Computed values

When SnCl4 (space group P2/c) is calculated with PET-OMat-S+D3(BJ) (machine-learned potential), the average volume per atom is 27.3 Å^3/atom. We ran optB88-vdW on Cd2STe (space group P3m1) and found that its average volume per atom is 31.4 Å^3/atom. We ran DFT-PBE on AgIn (space group R-3m) and found that its average volume per atom is 21.5 Å^3/atom. When tetragonal GePb3 (space group P-4m2) is calculated with DFT-PBEsol, the average volume per atom is 35.9 Å^3/atom. When MgCu2SiS4 (space group Pmn21) is calculated with DFT (LDA), the average volume per atom is 17.9 Å^3/atom. In experiments on MgCu2SiS4 (Pmn21), the volume is 18.83 Å³/atom (293 K, diffraction). When monoclinic Mg3CuO4 (space group Cm) is calculated with DFT-PBEsol, the average volume per atom is 10.9 Å^3/atom. We ran non-SCC DFTB (tight binding) on willemite-II Si3N4 (space group I-43d) and found that its average volume per atom is 9.5 Å^3/atom. Experimentally, Si3N4 (P63/m) has a volume of 10.39 Å³/atom (200 K, diffraction). We ran DFT (r2SCAN) on YScPb (space group I4/mmm) (-2.25% biaxial strain in the (001) plane) and found that its average volume per atom is 26.3 Å^3/atom. We ran PET-OMAD-S (machine-learned potential) on orthorhombic Hf3Nb5C2N6 (space group Amm2) (+2% biaxial strain in the (001) plane) and found that its average volume per atom is 11.3 Å^3/atom. We ran PET-OMat-S+D3(BJ) (machine-learned potential) on wurtzite InP (space group P63mc) and found that its average volume per atom is 25.6 Å^3/atom. Experimentally, InP (F-43m) has a volume of 25.41 Å³/atom (diffraction). When cubic WRu (space group Fd-3m) is calculated with DFT (r2SCAN), the average volume per atom is 14.8 Å^3/atom. We ran PET-MAD-S 1.6 (machine-learned potential) on monoclinic ordered Sn0.5Si0.5O2 (space group P21) (-1.5% biaxial strain in the (010) plane) and found that its average volume per atom is 14.2 Å^3/atom. We ran PBE+U on trigonal CaAgCoF6 (space group P-31c) and found that its average volume per atom is 14.6 Å^3/atom. We ran MACE-MPA-0 (machine-learned potential) on tetragonal HfNb2CN2 (space group I4mm) and found that its average volume per atom is 11.4 Å^3/atom. We ran DFT-PBEsol on rhombohedral Co3NiSi8 (space group R-3m) (-3% biaxial strain in the (0001) plane) and found that its average volume per atom is 12.1 Å^3/atom. When rhombohedral NaAlNBr (space group R3m) is calculated with DFT-PBEsol, the average volume per atom is 23.4 Å^3/atom.